triclinic C$_4$H$_{20}$Cl$_6$Ir$_2$O$_6$ (P$\bar{1}$), at 2 GPa
functional: rVV10
calculated band-gap energy: 1.91 eV

monoclinic C$_6$H$_8$N$_2$O$_2$ (P2$_1$/c), +2% biaxial strain in the (010) plane
functional: rVV10
V/N: 8.8 Å³/atom
experiment: unstrained C6H8N2O2 (P21/c): volume = 9.31 Å³/atom (293 K, diffraction)

tetragonal CaTiO3 (I4/mcm), -1.5% biaxial strain in the (001) plane
functional: r²SCAN
V/N: 11.0 Å³/atom
experiment: unstrained CaTiO3 (I4/mcm): volume = 11.76 Å³/atom (298 K, diffraction)

cubic Ba$_4$Ga$_6$O$_{12}$S (I$\bar{4}$3m), on the lattice of Sr4Ga6O12S
functional: LDA
CBM effective mass: 0.40 m_e